MS2 gives Rb2CuCl4 (rubidium tetrachlorocuprate) (No. 64) a lattice constant a of 15.565 Å, a lattice constant b of 7.177 Å and a lattice constant c of 7.176 Å. When it is measured, a = 15.534, b = 7.197, c = 7.187 Å (diffraction, on the paper's own axes).
PBE+D3 predicts that spinel LiTi2O4 (No. 227) (remark: without LO-TO splitting) has a top optical phonon of 629 cm⁻¹. As measured, LiTi2O4 (Fd-3m) has a highest zone-centre phonon of 625 cm⁻¹ (at 294 K, by Raman scattering, on a single-crystalline film).
revPBE+D3 gives chalcopyrite CuGaS2 (I-42d) a highest phonon at Γ with LO-TO splitting of 396 cm⁻¹.
vdW-DF-cx predicts that rock-salt potassium fluoride has an elastic constant C33 of 66.4 GPa, an elastic constant C44 of 12.6 GPa and an elastic constant C66 of 12.6 GPa. Measurements on KF (Fm-3m) find a C44 of 12.32 GPa (single crystal, 300 K).
r2SCAN+rVV10 predicts that LiNO3 (lithium nitrate) (No. 167) has a computed band gap of 3.7 eV.
r2SCAN+D3 predicts that gamma'-MoC (P63/mmc) has an energy of formation of 0.1 eV per atom. Measurements on MoC (phase not stated) find a formation enthalpy of -8.368 kJ/mol (298 K).
vdW-DF-cx predicts that fct iron platinum has a spin moment of Fe of 2.93 μB and a spin moment of Pt of 0.00 μB. Experiment gives FePt (P4/mmm) an ordered moment of 2.8 μB (for Fe, by neutron diffraction, on a bulk sample).
BEEF-vdW gives Cu2ZnGeSe4 (copper zinc germanium selenide) (No. 82) a computed band gap of 0.0 eV. As measured, it has a band gap of 1.38 eV (powder, diffuse reflectance).
BLYP predicts that Ni3Sn-type LaAl3 (P63/mmc) has an energy of formation of -0.5 eV per atom. As measured, LaAl3 (P63/mmc) has a formation enthalpy of -176 kJ/mol, or -0.456 eV/atom (powder, direct calorimetry).
PBE predicts that Ba2GaSe4 (P21/c) has an energy of formation of -1.5 eV per atom.
r2SCAN+D3 predicts that Ag2PdO2 (No. 71) has a volume of 13 Å³ per atom. Experimentally, it has a volume of 13.56 Å³/atom (diffraction).
r2SCAN+rVV10 gives CdI2-type germanium diiodide (No. 164) a volume of 36 Å³ per atom. As measured, GeI2 (P-6m2) has a volume of 32.94 Å³/atom (diffraction).
LAK predicts that YNi2B2C (I4/mmm) has a volume of 11 Å³ per atom.
B3LYP gives zinc-blende CdTe (F-43m) a highest phonon at Γ with LO-TO splitting of 156 cm⁻¹ and a LO phonon at Γ of 156 cm⁻¹. In experiments on it, the zone-centre LO phonon is 171 cm⁻¹ (sphalerite).
HSEsol gives L12 LaPd3 (No. 221) a volume of 18 Å³ per atom. Measurements on it find a volume of 18.85 Å³/atom (diffraction).
r2SCAN predicts that hexagonal rhenium diboride (No. 194) has a volume of 9 Å³ per atom. Experimentally, ReB2 (P63/mmc) has a volume of 9.08 Å³/atom (diffraction).
LDA gives mullite-type BiMn2O5 (remark: of the electrons alone, at long wavelengths) a refractive index of 3.76 and a birefringence of 0.373.
r2SCAN0 predicts that La3CuO2S3 (No. 62) has a computed least direct gap of 2.76 eV.
PBE gives AlB2-type TaB2 (P6/mmm) a longitudinal speed of sound of 6.82 km/s, a transverse speed of sound of 4.01 km/s and a Debye temperature of 629 K. Experiment gives it a Debye temperature of 545 K.
r2SCAN+D3 gives orthorhombic Ruddlesden–Popper La4310 (No. 64) a lattice constant a of 5.391 Å, a lattice constant b of 27.774 Å and a lattice constant c of 5.478 Å. As measured, La4Ni3O10 (Cmce) has a = 5.413, b = 27.96, c = 5.462 Å (diffraction, on the paper's own axes).
BLYP gives Tl2SnS3 (No. 12) an energy of formation of -0.4 eV per atom.
revPBE gives C15 ZrFe2 (No. 227) a bulk modulus of 139 GPa. Experiment gives it a bulk modulus of 129 GPa (polycrystal, sound velocities).
optB88-vdW predicts that Li2Pt3B (P4332) has an energy of formation of -0.6 eV per atom.
r2SCAN+D3 predicts that antifluorite lithium sulfide (No. 225) has a computed band gap of 3.9 eV.
r2SCAN0 gives monoclinic gallium(III) sulfide (remark: the highest of several in any direction) a LO phonon at Γ of 450 cm⁻¹. Experiment gives Ga2S3 (γ, F-43m) a zone-centre LO phonon of 10.8 THz, or 360 cm⁻¹ (298 K, infrared reflectivity).
rev-vdW-DF2 gives NbI5 (niobium pentaiodide) (No. 2) a lattice constant a of 6.998 Å, a lattice constant b of 7.579 Å, a lattice constant c of 10.301 Å, a cell angle α of 108.95 degrees, a cell angle β of 90.90 degrees and a cell angle γ of 116.34 degrees. When it is measured, a = 7.591, b = 10.322, c = 6.977 Å (X-ray diffraction, on the paper's own axes).
rVV10 predicts that CuSiO3·H2O (No. 148) has a lattice constant a of 14.749 Å and a lattice constant c of 7.836 Å. In experiments on it, a = 14.61, c = 7.8 Å (dioptase (phenacite type), 298 K, X-ray diffraction).
CAM-B3LYP gives K3SmGa3B12S12I (No. 182) (based on the r2SCAN crystal structure) (remark: 4f levels left out) a computed band gap of 6.4 eV. In the lab, K3SmGa3B12S12I (P6322) shows an optical gap of 2.35 eV (diffuse reflectance).
LDA predicts that cubic potassium cobalt fluoride has an energy of formation of -2.3 eV per atom.
LAK predicts that FeGe2 (I4/mcm) has a volume of 15 Å³ per atom.
r2SCAN+D3 predicts that brownmillerite Sr2Co2O5 (No. 46) has a bulk modulus of 112 GPa.
r2SCAN predicts that hexagonal Laves phase CaMg2 has an energy of formation of -0.1 eV per atom. Experiment gives CaMg2 (P63/mmc) a formation enthalpy of -40.2 kJ/mol (Laves phase, 298 K, Sn solution calorimetry).